Calculated properties

compound	space group	case	experiment	theory	remark	result
ClI2Ti	Ama2	Hf-on-Ti substitution, 1 in 8	-	r2SCAN+rVV10	doubtful	mean dopant–neighbour distance over the 2 closest atoms 2.487 Å
ZrS2	-	sheet	-	DFT-HSE06	-	EA 5.05 eV
Ca3Pd2	P4/mbm	-	-	MACE-MPA-0 (machine-learned potential)	-	G_Hill 20.64 GPa; modulus of elasticity (Hill average) 53.41 GPa; elastic stiffness constant C11 68.16 GPa; elastic stiffness constant C12 32.49 GPa; elastic stiffness constant C13 33.23 GPa; elastic stiffness constant C33 55.81 GPa
OsSi3Th	I4mm	neutral Si vacancy defect (5-fold site), 25-atom cell, from the pure elements	-	PET-MAD-S 1.6 (machine-learned potential)	-	ΔE_f 1.65 eV
Ba2NCl	R-3m	I substituting for Cl, 1 in 7	-	DD-PBE0	-	theoretical maximum gap around the Fermi energy 2.417 eV; theoretical energy of the lowest unoccupied state relative to the highest occupied state 2.417 eV
MnS2	-	neutral S vacancy in a sheet, 36-atom cell	-	DFT-PBEsol	doubtful: the moment doesn't fit the electron count, so bands are partly filled on this k-mesh	cell spin magnetic moment 32.83 μB; maximum local spin moment 2.664 μB
Al3Cu(11-20) surface	R-3m	7.0 Å film	-	MS-B86bl	-	work function Φ 4.11 eV
CdRb2S4Zn2(010) surface	C2/m	5.8 Å film	-	r2SCAN+D4	-	EA 2.92 eV
BiSbSe2Te	P2_1/m	-	-	r2SCAN+D3(BJ)	-	m_e* 0.15 m_e
AgIn2NaTe4(100) surface	I-42m	16.0 Å film	-	PET-OMat-S (machine-learned potential)	-	surface energy 0.42 J/m^2
In2TaTi3	P4/mmm	vanadium-on-Ta substitution, 1 in 4	-	DFT-r2SCAN	-	density of states within about 0.4 eV of the Fermi energy 0.800 states/eV per atom
HfIn2Se3	P2_1/m	2D slab, 1 layer	-	DFT (LDA)	doubtful: it includes the strain energy of another functional's geometry	formation energy per atom -0.67 eV per atom
CoAl4	I4/mmm	Ga substituting for Al (12-fold site), 1 in 36	-	r2SCAN+SOC	-	density of states within about 0.4 eV of the Fermi energy 0.404 states/eV per atom
Ga5HfMg2	I4/mmm	-	-	DFT-HSE06	-	density of states within about 0.2 eV of the Fermi energy 0.272 states/eV per atom
Cd4GeSe6	Cc	Te-on-Se substitution (site 1 of 6), 1 in 24	-	DFT-r2SCAN	-	unit-cell parameter a 13.03 Å; b-axis length 7.567 Å; unit-cell edge length c 13.02 Å; mean dopant–neighbour distance over the 3 closest atoms 2.739 Å; relative change in mean atomic volume 1.143 %
SrPtGa3	Cmcm	(100) surface, 12.6 Å film	-	MACE-MPA-0 (machine-learned potential)	-	surface energy 0.93 J/m^2
CoGe2Zr2(010) surface	C2/m	5.9 Å film	-	DFT-PBEsol	-	work function Φ 4.23 eV
Mg2AlBiO6	R3	In substituting for Al, 1 in 4	-	RS-DDH	-	theoretical energy of the lowest unoccupied state relative to the highest occupied state 3.499 eV
H6LaNaRu	F-43m	neutral H self-interstitial, 72-atom cell	-	DFT-r2SCAN	-	maximum host-atom displacement Δr_max 0.556 Å
Cu4Pd7Ti	P-3m1	-	-	BEEF-vdW	doubtful: it includes the strain energy of another functional's geometry	formation energy per atom -0.20 eV per atom
AgCoTi4	P4/mmm	neutral Ti vacancy defect (13-fold site), 24-atom cell	-	DFT-PBEsol	-	density of states within about 0.4 eV of the Fermi energy 1.006 states/eV per atom; spin polarization ratio near the Fermi energy 0.19 %; cell spin magnetic moment 0.701 μB; maximum local spin moment 0.219 μB
As4K2Na2PdPt	C2/m	-	-	r2SCAN0	doubtful: the k-points may have missed a band edge, or a crossing of bands	theoretical electronic band gap 2.14 eV
3R-tungsten(IV) sulfide	-	-	smallest direct gap = 2.06 eV (3R, 77 K, A exciton transition energy, exciton binding not added)	evGW0@r2SCAN	-	theoretical direct band gap 2.503 eV
vacancy-ordered double perovskite caesium zirconium chloride	-	neutral Cs vacancy defect, 36-atom cell	-	optB88-vdW	doubtful: the moment doesn't fit the electron count, so bands are partly filled on this k-mesh	cell spin magnetic moment 0.529 μB; maximum local spin moment 0.024 μB
Au4SnY(110) surface	P4/mmm	10.3 Å film	-	PET-OMat-S (machine-learned potential)	-	surface energy 0.60 J/m^2
ScSe3Si	R-3	2D slab, 2 layers	-	HSE12	-	EA 4.51 eV
Ba2Sn3PbTe6	Cm	-	-	DFT-PBEsol	-	m_e* 0.17 m_e
MoNb3W3	Cm	neutral W vacancy defect (site 1 of 3), 28-atom cell, from the pure elements	-	r2SCAN+SOC	doubtful: it includes the strain energy of another functional's geometry	ΔE_f 3.94 eV
wurtzite gallium monophosphide	P6_3mc	Fe-on-Ga substitution, 1 in 18	GaP (wurtzite, P63mc): band gap = 2.13 eV (nanostructure, 4 K)	DFT-HSE06	doubtful	theoretical maximum gap around the Fermi energy 1.041 eV
InHS	P-1	neutral In vacancy, 24-atom cell, from the pure elements	-	PBEsol+D3	doubtful: it includes the strain energy of another functional's geometry	ΔE_f 2.64 eV
CoSi2Ti2	P4/mbm	-	-	DFT-PBEsol	-	elastic stiffness constant C33 292.3 GPa; elastic stiffness constant C44 141.2 GPa; Poisson's ratio (Voigt–Reuss–Hill average) 0.225; polycrystalline longitudinal elastic wave velocity v_l 8.100 km s⁻¹; polycrystalline shear wave velocity 4.824 km s⁻¹; θ_D from elastic constants 668.9 K
Al2BGa2P5	Cm	-	-	DFT (LDA)	-	theoretical electronic band gap 0.89 eV